DFT results

Calculations on AlNbC2 [P63mc, No. 186] (in the unit cell of GaNbC2) with HSE06@PBE yield a calculated min. direct gap of 1.954 eV.

Calculations on an isolated sheet of ordered W0.5Mo0.5Te2 with HSE06 hybrid DFT yield an E_vac − E_VBM of 5.12 eV.

Calculations on ordered In0.75Ga0.25Sb0.25As0.75 [Pmm2, No. 25] with DFT-LDA yield a volume of 28.0 A^3/atom.

Calculations on ordered Pb2ZnSe0.5Te2.5 [Pm, No. 6] (-2.4% biaxial strain parallel to (010)) with HSE06@PBE yield a calculated min. direct gap of 1.327 eV.

Calculations on ordered SrHf0.5Ti0.5O3 [I4/m, No. 87] (-1.5% biaxial strain parallel to (001)) with GGA-PBEsol yield an ε⊥ (normal to the (001) plane) of 0.979 %.

Calculations on AlInGa4P4As2 [Cm] (-2% biaxial strain in the (100) plane) with r2SCAN meta-GGA (remark: doubtful) yield a conduction-band effective mass of 0.36 m0.

Calculations on VNb2TaO8 [P2/m, No. 10] with GGA-PBEsol yield a net spin moment of 0.20 Bohr magnetons per atom.

With DFT-LDA, we obtain for HfTi2 [C2/m] (-1.2% uniaxial strain along [001]) a density of states within about 0.2 eV of the Fermi energy of 1.162 states/eV per atom.

Calculations on Sr2Ca2Bi2O [Imm2, No. 44] with GGA-PBEsol yield a conduction-band effective mass of 0.20 m0.

Calculations on ordered W0.5Mo0.5Se2 [P-6m2, No. 187] with PBE+D3(BJ) yield a frequency of the lowest Γ-point optical mode (negative values denote imaginary frequencies) of 28.51 cm⁻¹, an average high-frequency dielectric constant of 13.73 and a zero-frequency electronic refractive index (directional average) of 3.706.

Calculations on Ta4RuS8 [P-3m1, No. 164] with revPBE yield a density of states within about 0.4 eV of the Fermi energy of 0.491 states/eV per atom.

With GFN1-xTB (tight binding), we obtain for TiO2 [P3221, No. 154] (+0.8% strain applied along the [1-100] axis) a conduction-band effective mass of 2.00 m0. Measurements on unstrained TiO2 (anatase, I41/amd) find an electron mass of 1 m_e (single crystal).

Calculations on LiCr2O4 [Fd-3m] (on the lattice of LiMo2O4) with DFT-LDA (remark: doubtful: the average over energy may be far from the value at the Fermi level itself, and can even change the other way) yield a density of states within about 0.4 eV of the Fermi energy of 0.525 states/eV per atom.

With MACE-MPA-0 (machine-learned potential), we obtain for Mn6AuInC2 [P4/mmm] an elastic stiffness c44 of 78.85 GPa.

Calculations on trigonal Se [P3221] with r²SCAN+D3(BJ) yield a calculated min. direct gap of 1.280 eV. Experiment gives it a smallest direct gap of 1.95 eV (at an unstated temperature).

Calculations on Rb2NiTe2 [Immm, No. 71] (-2% strain applied along the [010] axis) with MACE-MPA-0 (machine-learned potential) yield an E(ε) − E(0) of 1.046 meV/atom and a uniaxial stress σ (positive in tension) of -0.469 GPa.

Calculations on SnSi2Ge3 [P3m1, No. 156] (ε_biax = +3% in the (0001) plane, all other strains zero) with r²SCAN+rVV10 yield a density of states within about 0.2 eV of the Fermi energy of 0.028 states/eV per atom.

With SevenNet-l3i5 (machine-learned potential), we obtain for cubic InAs [F-43m, No. 216] (+2% biaxial strain parallel to (110)) a frequency of the lowest Γ-point optical mode (negative values denote imaginary frequencies) of 190.2 cm⁻¹.

With DFT-LDA, we obtain for NbTi3C4 [R-3m, No. 166] a ΔHf of -0.87 eV per atom.

Calculations on RuCoSi4 [R-3m] with GGA-PBE (remark: doubtful: it includes the strain energy of another functional's geometry) yield a ΔHf of -0.36 eV per atom.

With DFT-LDA, we obtain for ordered In0.25Ga0.75N [Cm, No. 8] (-0.5% biaxial strain parallel to (100)) a conduction-band effective mass of 0.10 m0.

Calculations on SrRu2As2 [I4/mmm] with GGA-PBE yield a volume of 20.1 A^3/atom.

Calculations on ordered Ga0.25Al0.75As0.25Sb0.75 [Cm, No. 8] (ε_biax = +2% in the (100) plane, all other strains zero) with GGA-PBEsol (remark: doubtful: the gap is so narrow that the bands may be inverted) yield a conduction-band effective mass of 0.04 m0.

Calculations on MnCl2 [P42/nmc, No. 137] with SevenNet-0+D3(BJ) (machine-learned potential) (remark: not the ground state; doubtful: it relaxed to a cell whose proportions differ from the given one's by over 8%) yield an elastic stiffness c44 of 8.15 GPa and a Poisson's ratio νH in the Hill approximation of 0.362.

With GGA-PBEsol, we obtain for Sr3HfZr2O9 [P4/mmm] (+2% uniaxial strain along [001]) a direction-averaged hole mass mh (harmonic mean) of 1.283 m0, an E(ε) − E(0) of 5.077 meV/atom and a uniaxial stress σ (positive in tension) of 5.877 GPa.

With GGA-PBEsol, we obtain for Pb4FeRuTa2O12 [I4/mmm] (-2% uniaxial strain along [100]) a net spin moment of 0.30 Bohr magnetons per atom.

Calculations on IrRu3Si4 [Pm, No. 6] with GGA-PBE yield a theoretical density of 9.182 g cm⁻³, a nearest-neighbor distance averaged over all atoms of 2.446 Å, a lattice constant a of 5.768 Å, a cell length b of 2.979 Å, a c-axis lattice parameter of 6.396 Å and a conventional-cell β of 90.27 °.

With TPSS, we obtain for ScGe2TaO6 [Fm-3m, No. 225] a ΔHf of -2.03 eV per atom.

Calculations on ilmenite NaSbO3 [R-3, No. 148] (-1.2% biaxial strain parallel to (0001)) with SCAN yield a calculated VBM–CBM gap of 3.31 eV. Experimentally, unstrained NaSbO3 (ilmenite, R-3) has a band gap of 3.6 eV.

With GGA-PBEsol, we obtain for BaSrTi2O6 [P4mm] (-1% biaxial strain in the (110) plane) an ε⊥ (normal to the (110) plane) of 0.594 %.

With GGA-PBE, we obtain for monoclinic HfO2 (+3.6% shear deformation between [100] and [010]) a calculated VBM–CBM gap of 4.03 eV. In the lab, unstrained HfO2 (monoclinic, P21/c) shows a band gap of 5.8 eV.

Calculations on ordered GaAs0.25Sb0.75 [R3m, No. 160] with PET-OMat-S (machine-learned potential) yield a ΔHf of -0.17 eV per atom.